DFT results

With PET-OMat-S (machine-learned potential), we obtain for Mn₂RhGe in #123 a softest optical mode frequency at q = 0 (negative if unstable) of 147.0 cm^-1.
With DFT-HSE06, we obtain for cubic antiperovskite Mg₃NSb (on the lattice of Mg3NBi) a theoretical VBM–CBM gap of 1.3 eV. As measured, Mg3NSb (Pm-3m) has a smallest direct gap of 1.3 eV (film, 295 K, optical absorption onset).
With DFT-PBEsol, we obtain for LaTiPt₂Zn in #119 (+1.5% biaxial strain in the (100) plane) (remark: without LO-TO splitting) a highest-frequency Γ mode without LO–TO splitting of 230 cm^-1.
Calculations on Ta₂VSi₂Ge in #65 with DFT-PBEsol (remark: without LO-TO splitting) yield a highest-frequency Γ mode without LO–TO splitting of 418 cm^-1.
With DFT-PBEsol, we obtain for Ca2BaTe3 in P-3m1 (remark: without LO-TO splitting) a highest-frequency Γ mode without LO–TO splitting of 209 cm^-1.
With optB86b-vdW, we obtain for Hf2CuNi3Al2 in P-4m2 a formation energy of -0.6 eV/atom.
With DFT-HSE06, we obtain for Mg₃Nb₂O₈ in #166 a theoretical direct gap E_g,dir of 6.175 eV.
With RPA@r²SCAN, we obtain for hcp Au in P63/mmc a ΔE vs. FCC of 6.80 meV/atom.
With HISS, we obtain for HgPb2I4 in C2/m an atomic volume of 53 Å³/atom.
With optPBE-vdW, we obtain for ordered CaIn₁.₅Ga₀.₅Te₄ in #6 (+2.4% biaxial strain in the (010) plane) an atomic volume of 36 Å³/atom.
Calculations on CO₂ in #5 (-3% biaxial strain in the (001) plane) with HSE06+BSE yield a lowest direct exciton binding energy of 1.779 eV, a photon energy of the first optically allowed exciton resonance of 8.396 eV and a refractive index at 589 nm including excitonic effects of 1.707. As measured, unstrained CO2 (cubic) has a refractive index of 1.4 (at 589 nm, solid CO2).
With DD-RSH-CAM, we obtain for ordered In₀.₅Al₀.₅P₀.₅As₀.₅ in #25 a theoretical VBM–CBM gap of 1.9 eV.
With DFT-HSE06, we obtain for Ru₇Pd in #229 a softest optical mode frequency at q = 0 (negative if unstable) of -316.0 cm^-1.
Calculations on Pd₂Pt₂Al in #12 with EAM (force field) yield a softest optical mode frequency at q = 0 (negative if unstable) of 97.68 cm^-1.
Calculations on Pt2Mo-type VNi2 in Immm (-1.6% biaxial strain in the (001) plane) with MEAM (force field) (remark: doubtful: it relaxed to a cell whose proportions differ from the given one's by over 8%) yield a strain energy of 7.206 meV/atom and a half-trace of the in-plane stress tensor (compression negative) of -5.959 GPa.
With r²SCAN+D3(BJ), we obtain for Br3F in Cmc21 a theoretical direct gap E_g,dir of 1.907 eV.
Calculations on ordered Mg₀.₂₅Hg₀.₂₅Zn₀.₅Se in #121 with DFT-r2SCAN (remark: without LO-TO splitting) yield a highest-frequency Γ mode without LO–TO splitting of 307 cm^-1.
Calculations on NaIn₂I₃ in #71 with DFT-PBEsol yield an atomic volume of 38 Å³/atom.
Calculations on PbSi₂CGe₂ in #156 (+2% biaxial strain in the (11-20) plane) with WC yield an average DOS within approximately ±0.2 eV of the Fermi level of 0.074 states/eV per atom, a strain energy of 8.576 meV/atom and a half-trace of the in-plane stress tensor (compression negative) of 3.175 GPa.
Calculations on Au₃In in #59 (+1.5% biaxial strain in the (001) plane) with DFT-HSE06 yield an atomic volume of 19 Å³/atom. In experiments on unstrained Au3In (Pmmn), the volume is 17.98 Å³/atom (diffraction).
With DFT-PBEsol, we obtain for Na₃Au₂I in #123 a formation energy of -0.5 eV/atom.
With DFT-PBEsol, we obtain for Sb3AlAs4 in P3m1 (on the lattice of In3AlAs4) (remark: without LO-TO splitting) a highest-frequency Γ mode without LO–TO splitting of 336 cm^-1.
Calculations on SnPbHf₂O₆ in #160 with DD-r²SCANH yield a theoretical VBM–CBM gap of 4.1 eV.
Calculations on Lu₃FeSb in #123 (on the lattice of La3FeSb) with OFR2 yield a theoretical VBM–CBM gap of 0.0 eV.
With DFT-r2SCAN, we obtain for MgSc2Hf in P4/mmm a crystal density of 5.189 g/cc, a ⟨d_NN⟩ of 3.174 Å, a lattice parameter a of 3.247 Å, a unit-cell edge length c of 8.887 Å and a mean Hf-site bond distance (CN = 12) of 3.185 Å.
Calculations on TaNbGe in #69 with WC yield a theoretical VBM–CBM gap of 0.0 eV.
With DFT-PBEsol, we obtain for ordered LiAlS₁.₅Se₀.₅ in #5 a bulk modulus K of 45 GPa.
Calculations on BaAgSi₆ in #123 with DFT-PBEsol yield an atomic volume of 19 Å³/atom.
Calculations on CuBC₄N₄ in #215 (-1.5% uniaxial strain along [001]) with optB88-vdW yield a strain energy of 0.113 meV/atom and a uniaxial stress σ (positive in tension) of -0.149 GPa.
With DFT-HSE06, we obtain for La₂AuCuGe₂ in #187 a bulk modulus K of 83 GPa.
Calculations on Sc₃ZnC in #221 with DFT-HSE06 yield a formation energy of -0.5 eV/atom.
Calculations on Ba₄SbBiO in #107 with r²SCAN0 yield a theoretical VBM–CBM gap of 2.1 eV.